First-principles data

Calculations on AuSbAs [P3m1] with DFT (PBEsol) yield an elastic stiffness coefficient c33 of 125.1 GPa, an elastic stiffness coefficient c44 of 64.11 GPa, a polycrystalline Poisson's ratio ν (Hill average) of 0.344, a longitudinal wave speed cL in a polycrystal of 3.714 km/s, a transverse acoustic velocity vT in polycrystalline form of 1.812 km/s and a Debye temperature (elastic) of 218.0 K.
With HISS, we obtain for O8Sb2ScY [#119] an elastic stiffness coefficient c33 of 303.2 GPa, an elastic stiffness coefficient c44 of 60.01 GPa, an ω_max(Γ) of the simulation cell of 907.6 cm-1, a polycrystalline Poisson's ratio ν (Hill average) of 0.336, a longitudinal wave speed cL in a polycrystal of 6.585 km/s and a transverse acoustic velocity vT in polycrystalline form of 3.277 km/s.
Calculations on CGe3HfSi3 [#160] with DFT (PBEsol) yield an elastic stiffness coefficient c33 of 159.7 GPa, an elastic stiffness coefficient c44 of 27.73 GPa, a polycrystalline Poisson's ratio ν (Hill average) of 0.320, a longitudinal wave speed cL in a polycrystal of 5.348 km/s, a transverse acoustic velocity vT in polycrystalline form of 2.749 km/s and a Debye temperature (elastic) of 340.6 K.
With HSE12, we obtain for AlAuNb [#194] an elastic stiffness coefficient c33 of 271.7 GPa, an elastic stiffness coefficient c44 of 79.95 GPa, a polycrystalline Poisson's ratio ν (Hill average) of 0.298, a longitudinal wave speed cL in a polycrystal of 5.188 km/s, a transverse acoustic velocity vT in polycrystalline form of 2.783 km/s and a Debye temperature (elastic) of 362.9 K.
Calculations on Au2Ni2SbSn [#107] with DFT (PBEsol) yield an elastic stiffness coefficient c33 of 210.7 GPa, an elastic stiffness coefficient c44 of 23.76 GPa, a polycrystalline Poisson's ratio ν (Hill average) of 0.387, a longitudinal wave speed cL in a polycrystal of 3.677 km/s, a transverse acoustic velocity vT in polycrystalline form of 1.580 km/s and a Debye temperature (elastic) of 205.9 K.
Calculations on Hf2Mg2Pd [#139] with DFT (PBEsol) yield an elastic stiffness coefficient c33 of 90.38 GPa, an elastic stiffness coefficient c44 of 58.30 GPa, a polycrystalline Poisson's ratio ν (Hill average) of 0.329, a longitudinal wave speed cL in a polycrystal of 3.515 km/s, a transverse acoustic velocity vT in polycrystalline form of 1.776 km/s and a Debye temperature (elastic) of 218.8 K.
With DFT (PBEsol), we obtain for AlCs2H6Li [#164] an elastic stiffness coefficient c33 of 66.76 GPa, an elastic stiffness coefficient c44 of 9.50 GPa, an ω_max(Γ) of the simulation cell of 1437 cm-1, a polycrystalline Poisson's ratio ν (Hill average) of 0.218, a longitudinal wave speed cL in a polycrystal of 3.411 km/s and a transverse acoustic velocity vT in polycrystalline form of 2.049 km/s.
Calculations on Mg3Sc4Ta [#123] with DFT (PBEsol) yield an elastic stiffness coefficient c33 of 75.33 GPa, an elastic stiffness coefficient c44 of 54.12 GPa, a polycrystalline Poisson's ratio ν (Hill average) of 0.274, a longitudinal wave speed cL in a polycrystal of 4.952 km/s, a transverse acoustic velocity vT in polycrystalline form of 2.762 km/s and a Debye temperature (elastic) of 327.1 K.
Calculations on AsGeOs2Y [#107] with HSE03 yield an elastic stiffness coefficient c33 of 277.9 GPa, an elastic stiffness coefficient c44 of 77.35 GPa, a polycrystalline Poisson's ratio ν (Hill average) of 0.275, a longitudinal wave speed cL in a polycrystal of 5.013 km/s, a transverse acoustic velocity vT in polycrystalline form of 2.794 km/s and a Debye temperature (elastic) of 356.4 K.
Calculations on CuGa2Zr [#129] with HSE06 hybrid DFT yield an elastic stiffness coefficient c33 of 166.4 GPa, an elastic stiffness coefficient c44 of 61.01 GPa, a polycrystalline Poisson's ratio ν (Hill average) of 0.242, a longitudinal wave speed cL in a polycrystal of 5.177 km/s, a transverse acoustic velocity vT in polycrystalline form of 3.021 km/s and a Debye temperature (elastic) of 390.6 K.
Calculations on NiTa7 [#123] with DFT (PBEsol) yield an elastic stiffness coefficient c33 of 286.6 GPa, an elastic stiffness coefficient c44 of 85.60 GPa, a polycrystalline Poisson's ratio ν (Hill average) of 0.337, a longitudinal wave speed cL in a polycrystal of 4.370 km/s, a transverse acoustic velocity vT in polycrystalline form of 2.167 km/s and a Debye temperature (elastic) of 283.1 K.
Calculations on CHf3N3Ti [#99] with DFT (PBEsol) yield an elastic stiffness coefficient c33 of 579.0 GPa, an elastic stiffness coefficient c44 of 151.6 GPa, a polycrystalline Poisson's ratio ν (Hill average) of 0.224, a longitudinal wave speed cL in a polycrystal of 6.573 km/s, a transverse acoustic velocity vT in polycrystalline form of 3.922 km/s and a Debye temperature (elastic) of 578.1 K.
Calculations on CaMgSi [#129] with DFT (PBEsol) yield an elastic stiffness coefficient c33 of 92.77 GPa, an elastic stiffness coefficient c44 of 37.35 GPa, a polycrystalline Poisson's ratio ν (Hill average) of 0.209, a longitudinal wave speed cL in a polycrystal of 6.677 km/s, a transverse acoustic velocity vT in polycrystalline form of 4.050 km/s and a Debye temperature (elastic) of 469.9 K.
With HSE06+D3(BJ), we obtain for MoS2Te2Ti [#156] an elastic stiffness coefficient c33 of 76.18 GPa, an elastic stiffness coefficient c44 of 19.75 GPa and a polycrystalline Poisson's ratio ν (Hill average) of 0.243.
Calculations on Nb2Si2Ta [#127] with DFT (PBEsol) yield an elastic stiffness coefficient c33 of 316.4 GPa, an elastic stiffness coefficient c44 of 141.9 GPa, a polycrystalline Poisson's ratio ν (Hill average) of 0.254, a longitudinal wave speed cL in a polycrystal of 6.467 km/s, a transverse acoustic velocity vT in polycrystalline form of 3.712 km/s and a Debye temperature (elastic) of 492.0 K.
With HSE12, we obtain for BaSrZn2In2 [P-3m1] an elastic stiffness coefficient c33 of 49.84 GPa, an elastic stiffness coefficient c44 of 19.66 GPa, a polycrystalline Poisson's ratio ν (Hill average) of 0.214, a longitudinal wave speed cL in a polycrystal of 3.507 km/s, a transverse acoustic velocity vT in polycrystalline form of 2.114 km/s and a Debye temperature (elastic) of 225.6 K.
Calculations on GeTa2Ti3 [#166] with DFT (PBEsol) yield an elastic stiffness coefficient c33 of 295.1 GPa, an elastic stiffness coefficient c44 of 80.79 GPa, a directionally averaged bare plasma frequency of 2.987 eV, a Drude ħω_p (ab-plane component) of 2.998 eV, an intraband plasma frequency ωp (E ∥ c) of 2.963 eV and a product of resistivity and electron mean free path, averaged over directions of 13.97 10⁻¹⁶ Ω m².
When Pd2Si (P-62m) is measured, the plasma energy is 2.8 eV (Drude fit to optical constants). Calculations on Pd2Si [#129] with DFT (PBEsol) yield an elastic stiffness coefficient c33 of 358.1 GPa, an elastic stiffness coefficient c44 of 51.23 GPa, a directionally averaged bare plasma frequency of 3.390 eV, a Drude ħω_p (ab-plane component) of 3.486 eV, an intraband plasma frequency ωp (E ∥ c) of 3.188 eV and a product of resistivity and electron mean free path, averaged over directions of 30.37 10⁻¹⁶ Ω m².
With DFT (PBEsol), we obtain for AlAs4NSb4 [#82] an elastic stiffness coefficient c33 of 90.95 GPa, an elastic stiffness coefficient c44 of 10.60 GPa, a polycrystalline Poisson's ratio ν (Hill average) of 0.371, a longitudinal wave speed cL in a polycrystal of 3.299 km/s, a transverse acoustic velocity vT in polycrystalline form of 1.496 km/s and a Debye temperature (elastic) of 175.0 K.
Calculations on Mg4S5Zn [#87] with DFT (PBEsol) yield an elastic stiffness coefficient c33 of 152.3 GPa, an elastic stiffness coefficient c44 of 53.96 GPa, a polycrystalline Poisson's ratio ν (Hill average) of 0.231, a longitudinal wave speed cL in a polycrystal of 6.973 km/s, a transverse acoustic velocity vT in polycrystalline form of 4.122 km/s and a Debye temperature (elastic) of 527.8 K.
Calculations on Y3Ni2Cu [P4/mmm] with DFT (PBEsol) yield an elastic stiffness coefficient c33 of 147.0 GPa, an elastic stiffness coefficient c44 of 35.04 GPa, a polycrystalline Poisson's ratio ν (Hill average) of 0.313, a longitudinal wave speed cL in a polycrystal of 4.609 km/s, a transverse acoustic velocity vT in polycrystalline form of 2.405 km/s and a Debye temperature (elastic) of 300.0 K.
Calculations on CuGaSe2 [#194] with DFT (PBEsol) yield an elastic stiffness coefficient c33 of 234.9 GPa, an elastic stiffness coefficient c44 of 1.30 GPa and a polycrystalline Poisson's ratio ν (Hill average) of 0.405.
Calculations on N3NbTi2 [#139] with DFT (PBEsol) yield an elastic stiffness coefficient c33 of 673.1 GPa, an elastic stiffness coefficient c44 of 142.0 GPa, a polycrystalline Poisson's ratio ν (Hill average) of 0.252, a longitudinal wave speed cL in a polycrystal of 9.222 km/s, a transverse acoustic velocity vT in polycrystalline form of 5.310 km/s and a Debye temperature (elastic) of 821.8 K.
Calculations on AlGa2N3 [#164] with DFT (PBEsol) yield an elastic stiffness coefficient c33 of 564.4 GPa, an elastic stiffness coefficient c44 of 142.6 GPa, a polycrystalline Poisson's ratio ν (Hill average) of 0.217, a longitudinal wave speed cL in a polycrystal of 8.572 km/s, a transverse acoustic velocity vT in polycrystalline form of 5.154 km/s and a Debye temperature (elastic) of 814.7 K.